Task: estimate the r²SCAN result for alpha-quartz SiO₂ (P3₂21, trigonal).
Answer: average volume per atom 12.6 A^3/atom
Experiment gives SiO2 (P3221) a volume of 12.57 Å³/atom (diffraction).

Q: What does GGA-PBE give for face-centered cubic W?
A: The density of states at the Fermi level is 1.363 states/eV per atom.

Task: estimate the GGA-PBE result for hexagonal AuCdSn₂ (P6̄m2, hexagonal) (P6̄m2 ordering, 50% unlike pairs).
Answer: average volume per atom 25.9 A^3/atom

Task: estimate the GGA-PBEsol result for trigonal ZrAlMo₄N₆ (P3̄m1, trigonal).
Answer: ρ 8.205 g/cm³, average nearest-neighbor distance ⟨dNN⟩ 2.132 Å, lattice parameter a 2.862 Å, unit-cell parameter c 16.72 Å and mean bond length between the Al site and its 6 nearest neighbours 2.027 Å

Task: estimate the GGA-PBEsol result for KNbO3 (Amm2) (remark: without LO-TO splitting).
Answer: top zone-centre optical mode 574 cm-1
As measured, it has a highest zone-centre phonon of 600 cm⁻¹ (orthorhombic perovskite, ceramic, 300 K, Raman).

Q: What does GGA-PBEsol give for tetragonal ordered MgSn₀.₅Si₀.₅N₂ (I4̄, tetragonal) (+3% biaxial (100) strain at constant perpendicular cell length)?
A: The computed lowest direct band-gap energy E_dir is 2.018 eV.

Task: estimate the GGA-PBEsol result for L10 CoPt (P4/mmm) (spins alternating (100) planes) (remark: doubtful: it includes the strain energy of another functional's geometry).
Answer: relative energy (reference: run with ferromagnetic initial moments) 103.9 meV per Co atom

Q: What does GGA-PBE give for CuBr2 (P-3m1) (remark: doubtful: a missing or small moment may come from starting with too little spin, or none)?
A: The near-Fermi-level density of states (DOS, window half-width ≈ 0.2 eV) is 1.955 states/eV per atom, the average vF is 1.461 10⁵ m/s and the max. atomic spin moment ms is 0.000 μB.
As measured, CuBr2 (C2/m) has an ordered moment of 0.39 μB (for Cu, at 1.8 K, by neutron diffraction, on a powder).